Computed values

## ordered Sn0.5Ge0.5O2(110) surface (I41md), 7.0 Å film
HSE06@PBE results
computed band gap: 3.1 eV

## AlSb(100) surface (Cmcm), 10.9 Å film
r2SCAN meta-GGA results
computed band gap: 0.0 eV
lab value: bulk AlSb (F-43m): band gap 1.6 eV (300 K)

## cubic GaP(110) surface, 3.8 Å film
HSE06@PBE results
computed band gap: 2.6 eV
lab value: bulk GaP (zincblende, F-43m): band gap 2.25 eV (indirect)

## MgGeN2(11-20) surface (P3m1), 4.8 Å film
HSE06@PBE results
computed band gap: 2.0 eV
lab value: MgGeN2 (Pna21): band gap 4.28 eV (film, optical transmittance)

## LaAu (Pm-3m), (110) surface, 5.3 Å film
RPBE results
computed band gap: 0.0 eV

## ordered CdSe0.25S0.75 (P-43m)
PBE0@PBE results
computed band gap: 2.5 eV

## PtPdCo2 (Pmmm)
r²SCAN+rVV10 results
computed band gap: 0.0 eV

## Si2CGe(11-20) surface (P3m1), 6.9 Å film
DFT (PBEsol) results
remark: doubtful: the gap is so narrow that the bands may be crossed or inverted
computed band gap: 0.1 eV

## SnPb2Mg3Se6 (C2/m)
DFT (PBE) results
computed band gap: 0.7 eV

## rock salt PbSe(110) surface, 4.4 Å film
DFT-LDA results
computed band gap: 1.4 eV
lab value: bulk PbSe (Fm-3m): band gap 0.27 eV (approximate)

## VSi(010) surface (Amm2), 9.0 Å film
revPBE results
computed band gap: 0.0 eV

## wurtzite AlN (P63mc), (10-10) surface, 10.8 Å film
HSE06@PBE results
computed band gap: 3.9 eV
lab value: bulk AlN (wurtzite, P63mc): band gap 6.2 eV (300 K, direct)

## ordered W0.5Mo0.5Sb(11-20) surface (P-6m2), 5.4 Å film
DFT (PBE) results
computed band gap: 0.0 eV

## HfTi2SiO8 (Pm)
revPBE results
computed band gap: 1.7 eV

## LaIr3 (R-3m)
WC results
computed band gap: 0.0 eV
lab value: band gap 0 eV (a metal, no gap)

## Ge(001) surface (Cmcm), 13.2 Å film, hydrogen-capped
HSE06@PBE results
remark: doubtful: the k-points may have missed a band edge, or a crossing of bands
computed band gap: 0.9 eV

## scheelite-type BaWO4 (I41/a), (001) surface, 6.5 Å film
HSE06@PBE results
computed band gap: 6.4 eV

## rock salt CsCl(001) surface, 6.9 Å film
HSE06@PBE results
computed band gap: 5.9 eV
lab value: bulk CsCl (CsCl type, Pm-3m): band gap 8.3 eV (mostly low-temperature values)

## zinc-blende MgSe (F-43m), (110) surface, 8.4 Å film
HSE06@PBE results
computed band gap: 3.7 eV
lab value: bulk MgSe (zinc blende, F-43m): band gap 4.05 eV (300 K)

## ordered W0.5Mo0.5Si2 (P4/mmm)
optB88-vdW results
computed band gap: 0.0 eV

## ordered In0.4Ga0.6P(11-20) surface (R3m), 7.9 Å film
DFT (PBEsol) results
computed band gap: 1.2 eV
lab value: In0.4Ga0.6P (alloy, F-43m): optical gap 1.85 eV (continuous film 3-3.5 nm thick on GaP(111), made by In ion implantation and annealing, optical absorption edge extrapolation)

## yellow TlI, ultrathin sheet, 1 layer
rev-vdW-DF2 results
computed band gap: 2.7 eV
lab value: bulk TlI (Cmcm): band gap 2.8 eV

## LiAg2(001) surface (P2/m), 20.2 Å film
DFT-LDA results
computed band gap: 0.0 eV

## TiPBr (P3m1), ultrathin sheet, 3 layers
HSE06 hybrid DFT results
computed band gap: 0.7 eV

## tetragonal WSi2 (I4/mmm), (001) surface, 7.9 Å film
DFT (PBEsol) results
computed band gap: 0.0 eV
lab value: WSi2 (hexagonal, P6222): band gap 0.4 eV (film, thermal gap from intrinsic region above 800 K, metastable phase, sheet resistivity vs temperature)

## beta-NaFeO2-type ZnGeN2(100) surface, 5.4 Å film
DFT (PBEsol) results
computed band gap: 1.6 eV
lab value: bulk ZnGeN2 (Pna21): band gap 3.3 eV (approximate value)

## InGa2P3 (Cmc21)
HSE06@PBE results
computed band gap: 1.8 eV

## ordered Hg0.5Zn0.5S(11-20) surface (R3m), 4.0 Å film
r2SCAN meta-GGA results
computed band gap: 2.2 eV

## GaSb, slab model of the (110) surface, about 9 Å thick
RPBE+D3 results
computed band gap: 0.6 eV

## ordered Hf0.75Ti0.25Si0.5Ge0.5 (Fmmm)
DFT (PBE) results
computed band gap: 0.0 eV

## Hf2ZrS2Se2Te2 (C2)
vdW-DF-cx results
computed band gap: 0.2 eV

## NbCoNiSi2 (I-4m2)
DFT (PBEsol) results
computed band gap: 0.0 eV